DFT results

crystal & symmetry & system & functional & remark & result & experiment \\
\hline
MoP & P$\bar{6}$m2, hexagonal & under uniaxial strain of +1.6% in the [0001] direction & optB88-vdW & - & average volume per atom 14.9 Å³/atom & unstrained MoP (P-6m2): volume = 14.35 Å³/atom (diffraction) \\
CdZn$_2$S$_3$ & P3m1, trigonal & - & GGA-PBE & - & effective mass of electrons 0.15 m0 & - \\
Pr$_3$CdC & Pm$\bar{3}$m, cubic & - & r²SCAN & - & mean density of states in a window of roughly ±0.2 eV centred on E$_F$ 3.120 states/eV per atom; DOS spin polarization near E$_F$ 75.69 %; maximum local spin moment 2.143 μB & - \\
Zr$_3$NiSi$_4$ & Pm, monoclinic & - & GGA-PBEsol & - & mean density of states in a window of roughly ±0.2 eV centred on E$_F$ 0.535 states/eV per atom & - \\
Ta$_2$VN$_3$ & P$\bar{6}$, hexagonal & - & TPSS & doubtful & mean density of states in a window of roughly ±0.2 eV centred on E$_F$ 0.181 states/eV per atom & - \\
TaNbVN3 & P-6 & - & PET-MAD-S 1.6 (machine-learned potential) & - & average volume per atom 10.8 Å³/atom & - \\
TiTaNi$_2$Al$_4$ & Pmm2, orthorhombic & - & EAM (force field) & doubtful: it relaxed to a cell whose proportions differ from the given one's by over 8% & average volume per atom 15.6 Å³/atom & - \\
RbTe2Se6 & R-3m & at 3 GPa & GGA-PBEsol & - & calculated E$_g$ 0.00 eV & - \\
Nb2V2GeSi & P4mm & - & GGA-PBEsol & - & formation energy -0.59 eV/atom & - \\
Cu$_2$Ta$_2$P$_3$Cl$_3$ & Amm2, orthorhombic & - & GGA-PBEsol & - & mean density of states in a window of roughly ±0.2 eV centred on E$_F$ 0.444 states/eV per atom & - \\
InAuAl$_2$P$_4$ & Pmm2, orthorhombic & - & GGA-PBEsol & - & mass density 4.704 g cm⁻³; avg. NN distance r$_{NN}$ 2.386 Å; cell length a 3.884 Å; length of lattice vector b 7.667 Å; c lattice constant 5.805 Å; average distance from the Au site to its 4 nearest neighbors 2.406 Å & - \\
TiIrO$_4$ & Cmmm, orthorhombic & - & r²SCAN & - & mean density of states in a window of roughly ±0.2 eV centred on E$_F$ 0.368 states/eV per atom & - \\